First-principles data

Ag1 Li1 S1 (space group Cmcm, #63) / DFT (PBEsol) (remark: doubtful) / lattice constant a 4.619 Å / mean distance from the Li site to its 3 nearest neighbours 2.446 Å
C4 Mo3 Nb3 (space group P4mm, #99), under 2.5 GPa pressure / r2SCAN meta-GGA / lattice constant a 3.124 Å / lattice constant c 12.49 Å / density 8.370 g/cm³ / mean distance to the nearest neighbour 2.100 Å / shortest distance from C to its first shell of neighbours 2.045 Å / longest distance from C to its first shell of neighbours 2.210 Å
Ir2 Si2 Zn1 (space group P-3m1, #164), biaxial ε∥ = +0.5%, (0001) plane / DFT (PBE) / lattice constant a 4.028 Å / density 11.08 g/cm³ / mean distance to the nearest neighbour 2.422 Å / shortest distance from Ir to its first shell of neighbours 2.384 Å / longest distance from Ir to its first shell of neighbours 2.574 Å / strain normal to the (0001) plane -1.062 %
Cd2 Hf1 (space group P6_3/mmc, #194), biaxial ε∥ = +2%, (0001) plane / DFT (PBEsol) / lattice constant a 5.706 Å / lattice constant c 8.785 Å / density 10.82 g/cm³ / mean distance to the nearest neighbour 2.899 Å / shortest distance from Cd to its first shell of neighbours 2.735 Å / longest distance from Cd to its first shell of neighbours 3.275 Å
Cu1 Pt7 (space group Fm-3m, #225) / DFT (PBEsol) / lattice constant a 7.768 Å / density 20.25 g/cm³ / mean distance to the nearest neighbour 2.746 Å / shortest distance from Pt to its first shell of neighbours 2.746 Å / longest distance from Pt to its first shell of neighbours 2.746 Å [measured: a = 7.789 Å (diffraction), density = 19.958 g/cm³ (kitagohaite, Ca7Ge type, calculated from X-ray cell)]
Hg4 S2 Se1 Te1 (space group P-4m2, #115), biaxial ε∥ = +3.6%, (110) plane / DFT (PBEsol) / lattice constant a 4.294 Å / lattice constant c 25.23 Å / density 7.695 g/cm³ / mean distance to the nearest neighbour 2.629 Å / shortest distance from Te to its first shell of neighbours 2.803 Å / longest distance from Te to its first shell of neighbours 2.807 Å
Hf2SnO6 (space group P-3m1), at 7.5 GPa / DFT (PBEsol) / lattice constant a 3.499 Å / lattice constant c 8.828 Å / density 10.14 g/cm³ / mean distance to the nearest neighbour 2.153 Å / shortest distance from Sn to its first shell of neighbours 2.159 Å / longest distance from Sn to its first shell of neighbours 2.225 Å
rutile SnO2, -0.75% [001] uniaxial strain / DFT (PBE) / lattice constant a 4.845 Å / lattice constant c 3.218 Å / density 6.625 g/cm³ / mean distance to the nearest neighbour 2.086 Å / shortest distance from O to its first shell of neighbours 2.086 Å / longest distance from O to its first shell of neighbours 2.099 Å [measured: unstrained SnO2 (P42/mnm): density = 7 g/cm³ (288 to 298 K); unstrained SnO2 (rutile, P42/mnm): a = 4.74, c = 3.19 Å]
Ba1 O6 Ru2 Sr1 (space group Imm2, #44) / DFT (PBE) / lattice constant a 5.663 Å / lattice constant b 7.997 Å / lattice constant c 5.704 Å / density 6.726 g/cm³ / mean distance to the nearest neighbour 2.132 Å / shortest distance from Sr to its first shell of neighbours 2.554 Å
Ag2 Cu3 (space group R-3m, #166) / DFT (PBEsol) / lattice constant a 2.718 Å / lattice constant c 32.06 Å / density 9.870 g/cm³ / mean distance to the nearest neighbour 2.570 Å
ordered Cd0.5Zn0.5S (space group P3m1, #156), biaxial ε∥ = +3%, (0001) plane / DFT (PBEsol) / lattice constant a 4.050 Å / lattice constant c 12.75 Å / density 4.435 g/cm³ / mean distance to the nearest neighbour 2.404 Å / shortest distance from Cd to its first shell of neighbours 2.500 Å / longest distance from Cd to its first shell of neighbours 2.520 Å
cubic Bi2Sn2O7, under 1.5 GPa pressure / DFT (PBEsol) / lattice constant a 10.60 Å / density 8.564 g/cm³ / mean distance to the nearest neighbour 2.130 Å / shortest distance from O to its first shell of neighbours 2.068 Å / longest distance from O to its first shell of neighbours 2.295 Å / change in volume -0.869 %